Calculated properties

Formula  Symmetry  System  Theory  Remark  Result  observed
Lu7ScW8O32  C2  -  r2SCAN+U  -  bulk elastic modulus 172 GPa  -
(001)-oriented tetragonal Rh₂DyGe₂ surface  I4/mmm  -  RPA, on RPBE's structures  -  ΔE_ads of CO at the RPA level -0.72 eV  -
(10-12)-oriented hexagonal PdCeAs surface  P6₃/mmc  -  r2SCAN  -  workfunction 3.44 eV  -
rhombohedral PdZnF₆  R-3  -  r2SCAN  -  formation enthalpy -1.91 eV atom⁻¹  -
InGa2AlO6  Cm  (20-1) surface  r2SCAN  -  surface formation energy 1.04 J/m²  -
rhombohedral antimony telluride  -  V_Te⁰  r2SCAN+rVV10  -  vacancy-induced change in total magnetic moment 0.00 μB  -
cubic La₄As₃  I-43d  -  r2SCAN+rVV10  -  ρ 6.70 g/cm3; ΔE vs. competing phases 21 meV/atom; cohesive energy 5.28 eV atom⁻¹; DOS at EF 1.05 per eV per atom  -
ZrNbTe4  C2/m  -  vdW-DF3-opt2  -  formation enthalpy -0.64 eV atom⁻¹  -
orthorhombic SnCdAsP  I2₁2₁2₁  Cuᵢ  a hydrogen-like model (on r2SCAN+rVV10's band mass)  a hydrogen-like estimate  depth of the donor charge transition level from the CBM 0.00 eV; energy separation between the deepest defect level and the nearest band edge 0.00 eV  -
spinel cadmium thioaluminate  -  -  r2SCAN+rVV10  -  theoretical energy band gap 2.98 eV  CdAl2S4 (I-4): band gap = 3.82 eV (single crystal, 295 K, transmittance and reflectance)
orthorhombic lanthanum scandate  -  -  r2SCAN+rVV10  -  total magnetic moment per atom 0.00 μB per atom  -
Tb11Ni4In9  Cmmm  -  r2SCAN  -  bulk elastic modulus 71 GPa  -
rhombohedral Sc₂GeTe₄  R-3m  -  r2SCAN+rVV10  -  volume 29.1 Å³/atom  -
orthorhombic ZrCs₂As₂  Ibam  -  r2SCAN  -  shear modulus 5 GPa; tensile modulus 15 GPa  -
(121)-oriented monoclinic Ga₂BaAs₂ surface  P2₁/c  -  r2SCAN  on (121), C next to Ga, H to As  r²SCAN co-adsorption energy of adjacent CH₄ fragments 0.58 eV  -
CaCu2Sn2  C2/m  (310) surface  r2SCAN  -  surface formation energy 0.70 J/m²  -
trigonal WHf₅Ba₂₄O₃₆  P-3  -  HSE06  -  theoretical energy band gap 1.38 eV  -
tetragonal Nb₃Se₂  I4/mmm  -  rev-vdW-DF2  -  average surface energy γ_avg of the Wulff particle 0.53 J/m²; area fraction of the dominant facet family in the Wulff shape 72 %; ECS flatness 5.31; degree of elongation of the equilibrium particle shape 1; Wulff crystal sphericity 0.61; ΔEf (5 nm particle) -0.493 eV atom⁻¹  -
orthorhombic InSr₃As₃  Cmce  -  HSE06  -  theoretical lowest direct bandgap 1.20 eV; theoretical band-gap energy (incl. SOC) 1.12 eV  -
rhombohedral ordered Sr₀.₈Ca₀.₂O  R-3m  -  r2SCAN+rVV10  -  bulk elastic modulus 100 GPa  -
(10-10)-oriented trigonal Zr₆N surface  P-31m  -  r2SCAN  -  surface formation energy 1.69 J/m²  -
(110)-oriented tetragonal Cd₂HgMgTe₄ surface  I-42m  -  r2SCAN+rVV10  -  surface formation energy 0.36 J/m²  -
Mg3Al2Ge3  Pnma  (010) surface  r2SCAN  -  surface formation energy 0.78 J/m²  -
(151)-oriented orthorhombic Sn₄In₂NiLu₂ surface  Cmmm  nonmagnetic calculation  PBEsol  -  surface formation energy 0.98 J/m²  -
Sc32Mg16CO15  R-3m  no spin  r2SCAN  -  volume 17.3 Å³/atom  -
cubic perovskite lead zirconate  -  -  B3LYP  -  volume 14.7 Å³/atom  PbZrO3 (Pbam): volume = 14.25 Å³/atom (300 K, diffraction)
rhombohedral GaFe₁₂Si₃  R-3m  -  r2SCAN  -  total magnetic moment per atom 1.71 μB per atom  -
scheelite thorium germanate  -  -  r2SCAN  -  total magnetic moment per atom 0.00 μB per atom  -
tetragonal Cu₂ThSi₂  I4/mmm  -  derived from r2SCAN, and from the RPA on the lowest face (on RPBE's orbitals, with r2SCAN's relaxation)  -  shear modulus × atomic spacing / surface energy (RPA) 13.5  -
cubic In₂Ag  Fm-3m  -  r2SCAN  -  volume 24.1 Å³/atom  In2Ag (I4/mcm): volume = 22.17 Å³/atom (diffraction)
trigonal In₂Sc₄O₉  P-3c1  -  HSE06  -  theoretical lowest direct bandgap 5.56 eV; theoretical band-gap energy (incl. SOC) 5.40 eV; ΔE vs. competing phases 41 meV/atom  -
cubic IrOs₃  Fm-3m  -  r2SCAN  -  ρ 21.73 g/cm3; ΔE vs. competing phases 879 meV/atom; cohesive energy 7.00 eV atom⁻¹; DOS at EF 1.36 per eV per atom  -